First-principles data

Calculations on Cs2NaLuCl6 double perovskite (Fm-3m) with DFT-PBE yield a volume per atom of 31.7 A^3/atom.
Calculations on orthorhombic FeSbO3 (Pcca) with r2SCAN+rVV10 yield a total magnetic moment per atom of 0.00 μB per atom.
With r2SCAN+rVV10, we obtain for Ni2In-type CaH2 (P63/mmc) a volume per atom of 11.0 A^3/atom. Measurements on CaH2 (Pnma) find a volume of 12.23 Å³/atom (293 K, diffraction).
Calculations on hexagonal BiZr (P63/mmc) with DFT-PBE yield a formation energy from the elements of -0.30 eV/atom.
Calculations on hexagonal yttrium oxysulfide with DFT-PBE yield a total magnetic moment per atom of 0.00 μB per atom.
With DFT-r2SCAN, we obtain for ZrRu3B (Pm-3m) a volume per atom of 13.8 A^3/atom.
With DFT-r2SCAN, we obtain for trigonal Zr2O3Se (P-3m1) a formation energy from the elements of -3.14 eV/atom.
With r2SCAN+rVV10, we obtain for monoclinic AgCsSi2Te4 (P2/m) a density ρ of 4.66 g/cm^3, an energy relative to the most stable decomposition products of 72 meV atom⁻¹, an E_coh of 3.26 eV/atom and an electronic DOS g(E_F) of 0.05 per eV per atom.